First-principles data

1. TlCu3O2 (C2/m): r²SCAN+U magnetic moment 0.00 μB per atom
2. alpha-mercurous molybdate (C2/c): r²SCAN+rVV10 lowest optical vibration at Γ 47 cm⁻¹, highest vibration at Γ, with the longitudinal shift 900 cm⁻¹
3. HfTiN2 (P63/mmc): GGA-PBEsol bulk modulus 287 GPa
4. Ag2SiTe3 (Cc): r²SCAN+rVV10 formation energy -0.08 eV per atom
5. Li4CuAgSb2 (P-4m2), temperature: 300: Boltzmann equation in the hybrid HSE06 mean lattice thermal conductivity at 300 K by the Boltzmann equation in HSE06 1.75 W/(m K), lattice thermal conductivity in its worst direction at 300 K by the Boltzmann equation in HSE06 1.73 W/(m K), ratio of the best direction's lattice thermal conductivity to the worst's at 300 K by the Boltzmann equation in HSE06 1.02, mean width of the phonons, as a share of their frequency, in HSE06 at 300 K 6.3 %, share of the lattice thermal conductivity that is tunnelling between modes at 300 K by the Boltzmann equation in HSE06 14.52 %
6. rhombohedral tungsten disulphide: r²SCAN electronic permittivity by r2SCAN 10.61; vs lab value: electronic permittivity = 19 (3R, in the basal plane, 298 K, derived from reflectance at 0.83 um)
7. CaSn2O5 (Cmcm): HSE theoretical least direct gap 3.36 eV, density 5.23 g/cm³, energy above competing phases 80 meV/atom
8. Pt4ZnSi3 (Pmn21): GGA-PBEsol bulk modulus 191 GPa
9. NiPt3O4 (Cmmm): r²SCAN+U volume 12.4 Å³ per atom
10. Ba2SbO2(AsO4) (Cc): HSE theoretical band gap 3.68 eV
11. Tc7C (R-3), spin-orbit: if heavy: r²SCAN with the coupling to phonons Sommerfeld coefficient γ in r2SCAN, with any correction for spin-orbit coupling 45.73 mJ/(mol K²)
12. BaRuO4 (Pnma): r²SCAN largest atomic moment 0.79 μB, magnetisation 0.00 T, lead of parallel spins over the best other order -12 meV per magnetic atom
13. Ca5Bi3Ti3Ta5O28 (P1): r²SCAN density 6.84 g/cm³, energy above competing phases 11 meV/atom, cohesive energy 6.42 eV/atom
14. ScZr3 (Pm-3m): r²SCAN magnetic moment 0.00 μB per atom
15. ZnSb2 (P41212), temperature: 600, bands: hse06, carriers: electrons, doping: 19: AMSET without the carriers' screening of phonons (r²SCAN's bands fitted to HSE06's, with spin-orbit coupling) rate at which polar phonons scatter electrons in the pure crystal at 600 K 13.4 per ps, Seebeck coefficient with 10¹⁹ electrons per cm³ at 600 K by AMSET -483 μV/K
16. Pd12O6BrCl11 (P21): Meep, on r²SCAN with the gap of HSE06 wire-grid extinction ratio at 193 nm 46.7 dB, wire-grid transmittance at 193 nm 28 %
17. Fe2Mo3O8 (P63mc): r²SCANh largest atomic moment 3.49 μB, magnetisation 0.00 T, lead of parallel spins over the best other order -4 meV per magnetic atom; vs lab value: ordered moment = 4.61 μB (hexagonal polar, for Fe, 1.7 K, neutron powder diffraction)
18. LiHoMgWN4 (Pc): GGA-PBEsol volume 13.2 Å³ per atom
19. Re6IrB3 (P63mc), (10-12) surface: r²SCAN surface energy 3.07 J/m²
20. BaCoN (Pnma): r²SCAN shear modulus 26 GPa, Young's modulus 69 GPa
21. MoCrP4 (Cm): r²SCAN magnetic moment 0.00 μB per atom
22. Rb4NbInP4 (I222): r²SCAN density 3.42 g/cm³, energy above competing phases -6 meV/atom, cohesive energy 3.17 eV/atom
23. CsKHfMoN4 (110) surface (P213): r²SCAN surface energy 1.18 J/m²
24. Na6LaBi3 (R-3m), temperature: 900, bands: hse06, carriers: electrons, doping: 19: r²SCAN's bands fitted to HSE06's (with spin-orbit coupling) band gap of the bands used, in HSE06 with spin-orbit coupling 0.29 eV
25. GaAl(H2S)BrCl5·H2O (P1): HSE theoretical band gap 5.32 eV
26. ZnPt2O5 (Pmn21): HSE volume 10.8 Å³ per atom
27. Sb4SeS6 (P2): r²SCAN+rVV10 formation energy -0.22 eV per atom
28. SrPb4Se5 (R-3m): r²SCAN+rVV10 volume 29.3 Å³ per atom
29. ilmenite-type NaNbO3 (R-3): r²SCANh theoretical band gap 5.48 eV; vs lab value: NaNbO3 (Pbcm): optical gap = 3.5 eV (at an unstated temperature, by electron energy-loss spectroscopy, on a polycrystal)
30. Cu2ZnTi2Ta2O12 (P1): Meep, on r²SCAN+U with the gap of HSE06 wire-grid extinction ratio at 193 nm 36.0 dB, wire-grid transmittance at 193 nm 24 %
31. Sr3Nb4O8Te (P21/m): r²SCAN shear modulus 57 GPa, Young's modulus 148 GPa
32. Cs3Bi7 (P212121): r²SCAN+rVV10 volume 44.7 Å³ per atom